First-principles data

crystal & symmetry & measured & functional & theoretical bandgap [eV] \\
\hline
wurtz-stannite CdCu$_{2}$SiS$_{4}$ & - & band gap 2.45 eV (wurtz-stannite, 300 K, indirect) & HSE06 with spin-orbit coupling & 2.34 \\
Co$_{9}$Nb$_{6}$Sb$_{8}$ & F$\bar{4}$3m & - & r2SCAN & 0.42 \\
bismuth manganite (BiMnO$_{3}$) & P6$_{3}$cm & BiMnO3 (monoclinic distorted perovskite, C2/c): band gap 0.9 eV (powder, soft X-ray emission and absorption) & r²SCAN+rVV10 & 0.60 \\
Fe$_{3}$O$_{3}$(OH)$_{3}$·H$_{2}$O & P2$_{1}$ & - & r²SCAN+U+rVV10 & 2.18 \\